compound	symmetry	case	expt.	functional	remark	computed smallest direct gap [eV]
cubic CaSnO$_{3}$	-	10 GPa	-	HSE06@PBE	-	5.379
CdZnGe$_{2}$O$_{6}$	R3	constrained to the CdZnSn$_{2}$O$_{6}$ lattice	-	GW (G₀W₀@PBE)	-	2.097
SnGe$_{5}$Se$_{2}$Te$_{4}$	Cm	-1% [001] uniaxial strain	-	HSE06@PBE	doubtful: the step to a band edge, which was taken from another method's bands, may not hold here	0.953
PbCd$_{5}$S$_{2}$Se$_{4}$	Cm	+0.75% [010] uniaxial strain	-	DFT-LDA	-	1.142
tungsten molybdenum selenide (WMoSe$_{4}$)	Pmma	under biaxial strain of -1% in the (100) plane	unstrained WMoSe4 (alloy, P63/mmc): smallest direct gap = 1.56 eV (optical absorption at room temperature)	HSE06@PBE	-	1.410
CdZnGeO$_{4}$	Imma	-	-	GGA-PBEsol	-	0.586
Y$_{2}$O$_{2}$Se	I4/mmm	constrained to the Sc$_{2}$O$_{2}$Se lattice	-	r²SCAN	-	3.073
SnSi$_{3}$C$_{4}$	P$\bar{4}$3m	-0.8% [111] uniaxial strain	-	GFN1-xTB (tight binding)	-	2.062